DFT results

WMoSTe₃ [P3m1], +2.4% uniaxial strain along [1-100]
functional: rev-vdW-DF2
remark: without LO-TO splitting
top optical phonon: 344 cm⁻¹

NbMo₃Se₈ [Pmm2]
functional: GFN1-xTB (tight binding)
remark: doubtful: it relaxed to a cell whose proportions differ from the given one's by over 8%
density of states within about 0.4 eV of the Fermi level: 0.319 states/eV per atom

CuAlTe₂ [P3m1], +1% biaxial strain in the (0001) plane
functional: GGA-PBEsol
strain normal to the (0001) plane: -0.558 %

ThCr2Si2-type PrCo2Si2 [I4/mmm]
functional: PET-OMat-S (machine-learned potential)
volume: 15.7 Å³ per atom

Li₅PS₄Cl₂ [Amm2], +0.75% uniaxial strain along [010]
functional: r²SCAN
volume: 18.5 Å³ per atom

CdHgSTe [P3m1]
functional: Stillinger-Weber (force field)
shear modulus (Hill average): 20.66 GPa
Young's modulus (Hill average): 54.62 GPa
elastic constant C11: 78.81 GPa
elastic constant C12: 39.49 GPa
elastic constant C13: 34.37 GPa
elastic constant C33: 85.61 GPa

PbSi5 [P-1]
functional: LDA
density: 4.323 g/cm³
mean distance to the nearest neighbour: 2.377 Å
lattice constant a: 3.945 Å
lattice constant b: 6.551 Å
lattice constant c: 10.52 Å
mean distance from the Pb site to its 4 nearest neighbours: 2.634 Å

Cr2F3Cl3, sheet, +2.4% uniaxial strain in its plane, at right angles to a shortest lattice vector
functional: r²SCAN
net moment: 0.75 μB per atom

NaPtGe₃ [I4mm]
functional: PET-OMat-S (machine-learned potential)
shear modulus (Hill average): 13.21 GPa
Young's modulus (Hill average): 37.14 GPa
elastic constant C11: 69.69 GPa
elastic constant C12: 55.22 GPa
elastic constant C13: 64.04 GPa
elastic constant C33: 108.6 GPa

Tl₂ZnZrS₄ [C2/m], +1% biaxial strain in the (001) plane
functional: PET-MAD-S 1.6 (machine-learned potential)
energy relative to the unstrained cell: 0.807 meV/atom
mean in-plane stress, positive in tension: 0.506 GPa

SrAl₂HfO₆ [Imm2], -1.6% biaxial strain in the (001) plane
functional: GGA-PBE
volume: 10.4 Å³ per atom

Bi₂O₂Se [I4/mmm]
functional: GGA-PBEsol
volume: 18.2 Å³ per atom
observed: volume = 18.49 Å³/atom (diffraction)